| compound | symmetry | case | measured | method | remark | result |
|---|---|---|---|---|---|---|
| MgZnSe2 | R-3m | +1% uniaxial strain along [0001] | - | PBE | - | strain energy Es 0.618 meV atom⁻¹; uniaxial stress (tension positive) 1.047 GPa |
| Zr3GeSSe7 | - | sheet | - | PW91 | doubtful | E_vac − E_VBM 5.86 eV |
| Cu5AuSn2 | #38 | - | - | PET-OMAD-S (machine-learned potential) | - | V/N 14.7 Å³ per atom |
| MnFeNi6 | #225 | - | - | MEAM (force field) | without LO-TO splitting | top zone-centre optical mode 312 1/cm |
| Sb4Se3Te3 | - | sheet | - | PBE | - | computed Eg 0.53 eV |
| Na2TaNbO6 | R-3 | - | - | GW (G0W0@PBEsol) | - | computed Eg 3.52 eV |
| Ag2TaNbO6 | R3 | -1% biaxial strain in the (11-20) plane | - | PET-OMAD-S+D3(BJ) (machine-learned potential) | - | V/N 11.6 Å³ per atom |
| hexagonal close-packed Ta | - | - | Ta (P-421m): volume 18.44 Å³/atom (295 K, diffraction) | spline MEAM (force field) | - | V/N 19.4 Å³ per atom |
| Si-I | - | - | volume 20.02 Å³/atom (diffraction) | PBEsol | - | V/N 20.1 Å³ per atom |
| Ti5Ge3 | #193 | under uniaxial strain of -2% in the [1-100] direction | - | PBEsol | - | average transverse strain 0.559 % |
| stannite Cu2ZnGeS4 | - | - | - | PBEsol | - | formation energy per atom -0.49 eV/atom |
| WMoS4 | - | sheet, +1% biaxial strain in its plane | - | Stillinger-Weber (force field) | - | strain energy Es 2.487 meV atom⁻¹; average in-plane stress (tensile positive) 1.379 N/m |
| MgZn3SSe3 | #6 | (001) plane strained biaxially by -1% | - | r2SCAN | - | V/N 22.5 Å³ per atom |
| HgZn3Te4 | #156 | - | - | r2SCAN | - | bulk modulus B0 46 GPa |
| cubic Ba2BiSbO6 | - | - | - | PBE | - | directional harmonic mean hole mass ⟨1/mh*⟩⁻¹ 0.697 m_0 |
| GaSe | - | sheet, +1.6% uniaxial strain along the shortest lattice vector, other dimensions fixed | - | PBEsol | without LO-TO splitting | top zone-centre optical mode 309 1/cm |